According to r2SCAN meta-GGA, ZnP2 [Pna2_1] has a refractive index na (E ∥ a) of 2.911, a refractive index for light polarized along the b axis of 3.008 and a refractive index for light polarized along the c axis of 3.048. Measurements on ZnP2 (P41212) find a refractive index of 3.28 (single crystal, at 632.8 nm, in the basal plane, 293 K) and a refractive index of 3.115 (single crystal, at 632.8 nm, along c, 293 K).